Formula, Space group, System, Functional, Computed energy band gap [eV], measured
Zn₂SrF₆, C2/m, -, r2SCAN+D4, 5.19, -
Rh₂ScGe₂, I4/mmm, -, r2SCAN+SOC, 0.00, -
beta-CuCNS, R3m, -, HSE06, 3.54, "band gap 3.6 eV (beta, hexagonal (rhombohedral), powder, UV-visible absorption)"
Zn₄MgTe₂Se₃, Cm, -, HSE06, 2.20, -
GaIn₃P₄, P4̄m2, -, HSE06, 1.53, "In0.75Ga0.25P (P63mc): band gap 1.6 eV (nanostructure, 10 K, photoluminescence assigned to band-to-band emission)"
Cd₂MgS₃, P3m1, "+3.6% biaxial strain in the (0001) plane, other dimensions held", HSE06@PBE, 2.35, -
CuPb2As3, Cc, +3% biaxial strain in the (010) plane, HISS+SOC, 0.00, -
Ga₃In₃Sb₂P₄, Cm, -0.8% biaxial strain in the (001) plane, HSE06, 0.74, -
baddeleyite-type TaNO, -, -, PBEsol, 1.83, "band gap 2.4 eV (powder, metal-loaded photocatalyst)"
Ag₂GdSi₂, I4/mmm, -, HSE06, 0.00, -
In₃ScS₆, R3, -, PBEsol, 1.44, -
VTlK₂Se₄, I4̄2m, -2% uniaxial strain along [001], HSE06, 2.20, -